Computed values

Task: estimate the r²SCAN result for intermetallic Nb6IrPd (I4/mmm, no. 139).
Answer: atomic volume 17 Å^3/atom

Q: What does HSE06 give for Ga5P2As3 (C2)?
A: The theoretical bandgap energy is 1.9 eV.
In the lab, GaAs0.6P0.4 (alloy, F-43m) shows a band gap of 1.91 eV (300 K).

Task: estimate the LDA result for the zirconium iron oxide Zr3FeO (Pm-3m, no. 221) (remark: not the ground state).
Answer: mean density of states in a window of roughly ±0.2 eV centred on EF 1.122 states/eV per atom, spin polarization near the Fermi level -27.25 % and maximum local spin moment 2.465 Bohr magnetons

Task: estimate the MACE-MPA-0 (machine-learned potential) result for MgCd3S2Se2 (R3m, no. 160).
Answer: lowest zone-center optical phonon frequency (negative if imaginary) 26.31 cm⁻¹